Calculated properties

Crystal  Symmetry  System  Theory  Remark  Result  measured
tetragonal MgZrPd2  No. 123  -  HSE03  -  volume 17.8 Å³ per atom  -
cubic Cs2InCrBr6  No. 225  -  DFT-LDA  not the ground state  mean electron mass 0.37 electron masses  -
FrRbMnF5  Pmmm  -  AK13  -  hole mass (harmonic mean over directions) 2.996 m_e; largest spin moment on one atom 3.792 μB  -
CSi7  P-4m2  -  GGA-PBEsol  -  density of states within about 0.2 eV of the Fermi level 0.060 states/eV per atom  -
Zr3PtNiZnAl3  P-6  -  MACE-MPA-0 (machine-learned potential)  -  bulk modulus 126 GPa  -
In2Ga2SSe5  P-3m1  -  HSE06+D3(BJ)  doubtful: it includes the strain energy of another functional's geometry  energy of formation -0.58 eV per atom  -
hexagonal Zr2FeSi3  No. 194  -  HISS  -  density of states within about 0.4 eV of the Fermi level 0.460 states/eV per atom  -
orthorhombic TiCo4Ga3  No. 47  -  r²SCAN  doubtful: a missing or small moment may come from starting with too little spin, or none  energy of formation -0.29 eV per atom  -
orthorhombic Ga4NP2As  No. 25  -  AM05  -  computed band gap 0.23 eV  -
triclinic NaSeO4  No. 2  -  r²SCAN  -  volume 14.1 Å³ per atom  -
YRu3AlSn  P-6m2  -  LDA (VWN)  -  density of states within about 0.4 eV of the Fermi level 1.135 states/eV per atom  -
orthorhombic Cs2CdSi  No. 63  -  PET-OMat-S (machine-learned potential)  -  volume 42.3 Å³ per atom  -
triclinic C4H5N3O5  No. 2  -1.2% (001) biaxial strain  r²SCAN+D4  -  volume 9.3 Å³ per atom  unstrained C4H5N3O5 (P-1): volume 9.84 Å³/atom (170 K, diffraction)
monoclinic Rh2Ni4In7Sn  No. 6  -  r²SCAN  -  density 8.543 g/cm³; mean distance to the nearest neighbour 2.581 Å; lattice constant a 7.398 Å; lattice constant b 4.261 Å; lattice constant c 8.758 Å; β of the conventional cell 106.3 °  -
tetragonal Ti4RuAu  No. 123  -  r²SCAN  -  density of states within about 0.2 eV of the Fermi level 0.559 states/eV per atom  -
cubic AsS  No. 225  -  r²SCAN  doubtful: it includes the strain energy of another functional's geometry  energy of formation 0.27 eV per atom  AsS (β, realgar): formation enthalpy -31 kJ/mol (298.15 K)